## HfFeGe (I4/mmm), (001)-oriented surface, film 6.6 angstroms in thickness
optB86b-vdW results
density of states within about 0.2 eV of the Fermi level: 0.963 states/eV per atom
spin polarisation near the Fermi level: 30.11 %
largest spin moment on one atom: 1.762 μB

## RhCoCu2Al6 (P3m1), (11-20)-oriented surface, film 6.1 angstroms in thickness
DFT-PBEsol results
density of states within about 0.2 eV of the Fermi level: 0.571 states/eV per atom

## Au6AgIn2 (P42/mnm), (100)-oriented surface, film 4.4 angstroms in thickness
vdW-DF-cx results
remark: doubtful: it includes the strain energy of another functional's geometry
surface energy: 1.38 J/m²

## Fe2Co3Si3 (Amm2)
DFT-PBEsol results
highest zone-centre vibration of the computed cell: 462.5 cm⁻¹

## Rb2AgTaS4 (Fddd), (010)-oriented surface, film 10.1 angstroms in thickness
DFT-PBEsol results
ionization energy: 4.87 eV

## Ba2SnTe3 (C2/c), (001)-oriented surface, film 4.5 angstroms in thickness
DFT-HSE06 results
ionization energy: 4.21 eV

## VMoNbS6 (Cm), two-dimensional (2D) nanosheet, 1 layer thick
optB88-vdW results
ionization energy: 6.10 eV

## Ca3Pt4Si2 (C2/m), (010)-oriented surface, film 4.2 angstroms in thickness
DFT-PBEsol results
work function: 3.48 eV

## AgBiSTe (P4/nmm), (100)-oriented surface, film 11.7 angstroms in thickness
MS1 results
work function: 4.77 eV

## SrAu2Ag2 (I4/mmm), Pb_Ag center, 1/10 substitution
DFT-r2SCAN results
density of states within about 0.4 eV of the Fermi level: 0.353 states/eV per atom

## La3Ta2N6 (I4/mmm), (101)-oriented surface, film 4.0 angstroms in thickness
optB88-vdW results
remark: doubtful: it includes the strain energy of another functional's geometry
surface energy: 1.45 J/m²

## dimanganese nitride (Mn2N) (P-31m)
DFT-PBEsol results
density of states within about 0.4 eV of the Fermi level: 0.944 states/eV per atom
spin polarisation near the Fermi level: 6.95 %
largest spin moment on one atom: 1.672 μB
experiment: Mn2N (ξ-Fe2N type, Pbcn): ordered moment 1.4 μB (for Mn, 230 K, neutron diffraction)

## MgCu2SnTe4 (P-42m), I_Te center, 1/16 substitution
DFT-r2SCAN results
substitution energy: 0.07 eV

## Zr2RuGe2 (P4/mbm), neutral Ru_i center, pure-element reservoirs, 30-atom supercell
DFT-HSE06 results
remark: doubtful: it includes the strain energy of another functional's geometry
formation energy: 1.22 eV

## Rh3Cu7 (C2/m), (110)-oriented surface, film 3.5 angstroms in thickness
DFT-PBEsol results
work function: 4.90 eV

## AgCd2GaO4 (I-42m), (100)-oriented surface, film 12.8 angstroms in thickness
r²SCAN+D3(BJ) results
remark: doubtful: it includes the strain energy of another functional's geometry
surface energy: 1.39 J/m²

## Y3Pt2Ga4 (C2/m), (001)-oriented surface, film 15.4 angstroms in thickness
DFT-r2SCAN results
calculated band gap: 0.00 eV

## Ti4Co7Ge6 (Im-3m), Ga_Co center (6-fold site), 1/14 substitution
DFT (LDA) results
remark: doubtful: it includes the strain energy of another functional's geometry
substitution energy: 3.28 eV

## MnAgCuAl (F-43m)
DFT-r2SCAN results
remark: doubtful
density of states within about 0.4 eV of the Fermi level: 0.278 states/eV per atom
spin polarisation near the Fermi level: -22.22 %

## VMo3N4 (P-6m2), neutral Vac_N center (next to 3 Mo and 3 V), 32 atoms per supercell
DFT-r2SCAN results
mean outward shift of the defect site's first shell of neighbours: 0.033 Å
largest shift of a host atom: 0.102 Å

## sulphotsumoite (Bi3Te2S), Cl_Te center (6-fold site), 1/12 substitution
r²SCAN+D3(BJ)-ATM results
remark: doubtful
net spin moment of the cell: 0.333 μB
largest spin moment on one atom: 0.033 μB

## zinc-blende ScN (F-43m)
AFQMC results
bulk modulus: 144 GPa
experiment: ScN (Fm-3m): bulk modulus 221 GPa (powder, synchrotron XRD in a diamond anvil cell to 53.9 GPa)

## Ga4Si2TeSe (I-4)
DFT-PBEsol results
electron effective mass: 0.17 electron masses

## lanthanum scandium oxide (LaScO3) (P-6m2)
DFT (LDA) results
calculated widest gap near the Fermi level: 1.148 eV
calculated gap between filled and empty levels: 1.148 eV
experiment: LaScO3 (Pnma): band gap 6.0 eV (onset of optical conductivity)

## SiSn (I213), (001)-oriented surface, H-capped slab of thickness 3.6 Å
DFT-r2SCAN results
surface energy relative to the bulk and H2 molecules: 0.055 J/m²

## Ti2PtSi2 (P4/mbm), (100)-oriented surface, film 12.4 angstroms in thickness
DFT-PBEsol results
surface energy: 2.27 J/m²

## CaCd2SbBr3 (P4/mmm)
mBEEF results
calculated band gap: 0.00 eV

## HgZn2SSe2 (Cm), neutral V_S center, pure-element reservoirs, 36-atom supercell
r²SCAN+D3(BJ) results
formation energy: 2.52 eV

## Y8InSe4 (I4/m)
DFT-HSE06 results
calculated band gap: 0.00 eV

## Ca4InSb (P4/mmm), neutral Sb_Ca center, pure-element reservoirs, 24-atom supercell
DFT (LDA) results
formation energy: 0.41 eV

## MgFeF4 (C2/c), (001) surface, 7.1 Å film
PET-OMat-S (machine-learned potential) results
surface energy: 0.50 J/m²

## CaAg2Se2 (P-3m1), (11-20) surface, 6.4 Å film
DFT-PBEsol results
electron affinity: 3.68 eV